DFT results

Task: estimate the PBEsol+U result for Pb2FeHgO4 (P4/mmm).
Answer: net magnetic moment 0.5 μB/atom

Q: What does GGA-PBE give for CuAl$_2$ (Fm$\bar{3}$m, cubic) (on the lattice of AuAl2)?
A: The elastic constant C44 is 44.80 GPa, the Poisson's ratio (Hill average) is 0.180, the longitudinal speed of sound in a polycrystal is 5.157 km/s, the transverse speed of sound in a polycrystal is 3.222 km/s and the elastic Debye temperature is 398.7 K.
In the lab, unstrained CuAl2 (I4/mcm) shows a Poisson's ratio of 0.34 (4.2 K, ultrasonic pulse-echo) and a Debye temperature of 402 K (single crystal, from elastic constants, pulse-echo-overlap elastic constants at 4.2 K).

Q: What does SevenNet-l3i5+D3(BJ) (machine-learned potential) give for InGa$_2$As$_3$ (P6$_3$mc, hexagonal)?
A: The volume is 25 Å³/atom.

Q: What does GGA-PBEsol give for GeSb$_2$Te$_4$ (I$\bar{4}$m2, tetragonal)?
A: The volume is 31 Å³/atom.

Task: estimate the GGA-PBE result for EuTa$_2$O$_6$ (P4/mmm, tetragonal) (-0.8% biaxial strain in the (001) plane).
Answer: volume 14 Å³/atom
As measured, unstrained EuTa2O6 (Pmmm) has a volume of 13.02 Å³/atom (diffraction).

Task: estimate the GGA-PBE result for CaBi2O4 (Cmcm).
Answer: lowest optical phonon at the zone centre (negative if imaginary) -97.47 cm⁻¹, mean electronic relative permittivity 7.157 and long-wavelength refractive index (mean over directions) 2.675

Task: estimate the WC result for ordered AlP$_{0.75}$As$_{0.25}$ (Amm2, orthorhombic) (+2% biaxial strain in the (001) plane).
Answer: mean electron effective mass 0.34 m_e

Q: What does vdW-DF-cx give for BaS (P6$_3$/mmc, hexagonal) (started as wurtzite)?
A: The calculated smallest direct gap is 2.919 eV.
As measured, BaS (NaCl structure, Fm-3m) has a smallest direct gap of 3.94 eV (2 K, at X).

Q: What does PBE+D3(BJ) give for In2PAs (R3m) (-2.4% biaxial strain in the (0001) plane)?
A: The energy relative to the unstrained cell is 12.45 meV/atom and the mean in-plane stress, positive in tension is -3.147 GPa.

Q: What does mBJ give for ordered Mg$_{0.2}$Cd$_{0.4}$Zn$_{0.4}$S (R3m, rhombohedral) (at 2 GPa)?
A: The mean electron effective mass is 0.29 m_e.

Q: What does PBE+D3(BJ) give for WMoS4 (R3m) (-2.4% biaxial strain in the (0001) plane)?
A: The strain normal to the (0001) plane is 1.258 %.

Q: What does GGA-PBEsol give for Mo (Im-3m)?
A: The elastic constant C44 is 107.9 GPa, the Poisson's ratio (Hill average) is 0.303, the longitudinal speed of sound in a polycrystal is 6.540 km/s, the transverse speed of sound in a polycrystal is 3.477 km/s and the elastic Debye temperature is 465.6 K.
Experiment gives it a C44 of 109.2 GPa (single crystal, 273 K), a Poisson's ratio of 0.32, a longitudinal speed of sound of 6250 m/s (298 K), a transverse speed of sound of 3.35 km/s (polycrystal, 295 K) and a Debye temperature of 460 K (bcc).

Task: estimate the GGA-PBE result for SrTiO$_3$ (P6$_3$/mmc, hexagonal) (+3.6% biaxial strain in the (0001) plane).
Answer: lattice constant a 5.829 Å, lattice constant c 13.60 Å, density 4.569 g/cm³, mean distance to the nearest neighbour 2.125 Å, shortest distance from Sr to its first shell of neighbours 2.675 Å and longest distance from Sr to its first shell of neighbours 2.935 Å
Experimentally, unstrained SrTiO3 (Pm-3m) has a density of 5.12 g/cm³ (293 K).

Task: estimate the SCAN result for GeSi$_2$O$_6$ (C2, monoclinic).
Answer: calculated band gap 5.2 eV

Task: estimate the GW (G0W0@PBEsol) result for wurtzite BeTe (+0.75% biaxial strain in the (0001) plane).
Answer: calculated band gap 3.0 eV
Measurements on unstrained BeTe (F-43m) find a band gap of 2.8 eV (indirect).

Task: estimate the MACE-MPA-0 (machine-learned potential) result for ordered InP$_{0.25}$As$_{0.25}$Sb$_{0.5}$ (I$\bar{4}$, tetragonal).
Answer: bulk modulus 46 GPa

Q: What does PW91 give for ordered Cd$_{0.25}$Zn$_{0.75}$S (Amm2, orthorhombic)?
A: The volume is 23 Å³/atom.

Q: What does SevenNet-l3i5 (machine-learned potential) give for ordered Sn$_{0.5}$Ge$_{0.5}$Se$_{0.5}$Te$_{0.5}$ (Amm2, orthorhombic)?
A: The formation energy is -0.2 eV/atom.

Task: estimate the GFN1-xTB (tight binding) result for a nanosheet of ordered ZrSe$_{1.5}$S$_{0.5}$ (-3% biaxial strain in its plane) (remark: doubtful).
Answer: mean electron effective mass 2.36 m_e

Task: estimate the GGA-PBEsol result for KMgBi (P4/nmm, tetragonal).
Answer: formation energy -0.5 eV/atom

Task: estimate the rev-vdW-DF2 result for a nanosheet of HfVS$_3$Se (on the lattice of HfSnS3Se) (remark: doubtful).
Answer: work function 6.0 eV

Q: What does SCAN give for ordered In$_{0.5}$GaAl$_{0.5}$O$_3$ (R3, rhombohedral)?
A: The mean electron effective mass is 0.26 m_e.

Task: estimate the DFT-LDA result for IrPdNi2Ge4 (No. 6).
Answer: mean distance from the Ir site to its 10 nearest neighbours 2.636 Å

Q: What does GGA-PBEsol give for FePtPd$_2$ (F$\bar{4}$3m, cubic)?
A: The net magnetic moment is 1.0 μB/atom.

Task: estimate the LDA (VWN) result for orthorhombic GeS (+2% uniaxial strain along [010]).
Answer: calculated smallest direct gap 1.203 eV
In experiments on unstrained GeS (Pnma), the smallest direct gap is 1.6 eV (single crystal, room-temperature absorption).

Task: estimate the DFT-LDA result for CuPdNiIn (F$\bar{4}$3m, cubic).
Answer: density of states within about 0.2 eV of the Fermi level 0.538 states/eV per atom and mean Fermi velocity 5.998 10⁵ m/s

Task: estimate the HSEsol result for GaB$_3$N$_2$P$_2$ (Pmm2, orthorhombic).
Answer: calculated band gap 1.1 eV

Task: estimate the rev-vdW-DF2 result for AlBN$_2$ (Pmma, orthorhombic) (at 4.5 GPa).
Answer: calculated smallest direct gap 2.688 eV

Task: estimate the GGA-PBE result for HfSnO$_4$ (Cmmm, orthorhombic).
Answer: volume 13 Å³/atom

Task: estimate the SevenNet-0 (machine-learned potential) result for Ga6P4AsSb (Cm).
Answer: shear modulus (Hill average) 27.78 GPa, Young's modulus (Hill average) 73.17 GPa, Poisson's ratio (Hill average) 0.317, Vickers hardness (empirical estimate) 4.195 GPa, longitudinal speed of sound in a polycrystal 4.767 km/s and transverse speed of sound in a polycrystal 2.468 km/s

Task: estimate the HSE06@PBE result for ordered LiCd$_{0.5}$Zn$_{0.5}$P (R3m, rhombohedral).
Answer: calculated smallest direct gap 1.617 eV

Q: What does DFT-LDA give for ordered W$_{0.5}$Mo$_{0.5}$SSe (P$\bar{6}$m2, hexagonal)?
A: The mean electron effective mass is 0.49 m_e.